{"compound": "X1-holmium monosilicate", "method": "HSE06", "remark": "4f levels left out", "calculated bandgap energy [eV]": 6.51}
{"compound": "(001)-oriented ZrTh₃Na₈Te₁₂ surface", "space_group": "C2", "method": "r2SCAN", "surface energy [J/m^2]": 0.33}
{"compound": "Y₂SiAs₄F₃₀", "space_group": "C2/m", "method": "r2SCAN", "proportion of the equilibrium particle surface occupied by the dominant facet type [%]": 58, "degree of flatness of the equilibrium particle shape": 3.13, "equilibrium crystal shape (ECS) elongation": 1.39, "formation energy of a 5 nm nanoparticle [eV per atom]": -2.854}
{"compound": "Na₅Fe₄As₅O₂₄Se", "space_group": "I4̄c2", "method": "HSE06", "calculated bandgap energy [eV]": 3.75}
{"compound": "ZrOSe", "space_group": "P2₁3", "system": "N_O defect", "method": "the study of a defect (r2SCAN+rVV10, against HSE06's band edges)", "defect formation energy at mid-gap under the most favorable growth conditions [eV]": 0.49}
{"compound": "(103)-oriented TiTl₄O₄ surface", "space_group": "I4̄", "method": "r2SCAN+rVV10", "surface energy [J/m^2]": 0.41}
{"compound": "Sn₆NiCa₂", "space_group": "Fm3̄m", "method": "r2SCAN", "cell volume per atom [Å³/atom]": 25.3}
{"compound": "(112̄0)-oriented Al₃Ni₂Mn surface", "space_group": "P3̄m1", "method": "r2SCAN", "WF [eV]": 4.67}
{"compound": "CuMgZnTe3", "space_group": "C2/m", "method": "r2SCAN+rVV10", "magnetic moment [μB per atom]": 0.00}
{"compound": "NaSiSe2", "space_group": "P2/c", "method": "derived from HSE06, and from the study of doping limits (r2SCAN+rVV10, against HSE06's band edges)", "Fermi energy range ΔE_F between the two doping limits [eV]": 0.69}
{"compound": "AgAc₂LiO₄", "space_group": "P4/mmm", "method": "r2SCANh", "calculated bandgap energy [eV]": 1.97}
{"compound": "NaNb2O4", "space_group": "Pmmn", "method": "r2SCAN", "magnetic moment [μB per atom]": 0.00}
{"compound": "Nb₄AlLaSr₃SiO₁₄", "space_group": "P2₁", "method": "SCAN", "cell volume per atom [Å³/atom]": 13.3}
{"compound": "ZrYGe₂", "space_group": "Cmcm", "method": "r2SCAN+rVV10", "K_0 [GPa]": 103}
{"compound": "Mg2Zn", "space_group": "Ibam", "system": "(010) surface", "method": "r2SCAN", "surface energy [J/m^2]": 0.92}
{"compound": "BaPd2Si2", "space_group": "I4/mmm", "method": "r2SCAN", "calculated bandgap energy [eV]": 0.00}
{"compound": "BaNiO2", "space_group": "Cmcm", "method": "r2SCAN+rVV10", "modulus of elasticity in shear [GPa]": 46, "Young's modulus (Y) [GPa]": 119}
{"compound": "SrTh2N3F", "space_group": "R-3m", "method": "r2SCAN+rVV10", "magnetic moment [μB per atom]": 0.00}
{"compound": "GeAs (germanium arsenide)", "space_group": "C2/c", "method": "HSE06", "calculated bandgap energy [eV]": 1.85, "observed": "GeAs (monoclinic layered, C2/m): band gap = 0.8 eV (single crystal, 77 K, scanning tunnelling spectroscopy)"}
{"compound": "In₅Au₆GeSe₁₂", "space_group": "P1", "method": "r2SCAN", "modulus of elasticity in shear [GPa]": 7, "Young's modulus (Y) [GPa]": 19}
{"compound": "(100)-oriented ScKGeO₄ surface", "space_group": "Pnma", "method": "r2SCAN+rVV10", "surface energy [J/m^2]": 0.43}
{"compound": "(010)-oriented NiLa₂N surface", "space_group": "Cmcm", "method": "PET-MAD, on structures that it relaxed and DFT didn't", "remark": "on the LaN side of (010), nearest to La and N", "dissociative adsorption energy of CH₄ with fragments on neighboring sites, relaxed and evaluated with a machine-learned potential [eV]": -0.03}
{"compound": "Ru₅MnHf₆", "space_group": "Immm", "method": "r2SCAN", "modulus of elasticity in shear [GPa]": 105, "Young's modulus (Y) [GPa]": 268}
{"compound": "TiNa₂TeO₆", "space_group": "R3", "method": "r2SCAN", "K_0 [GPa]": 88}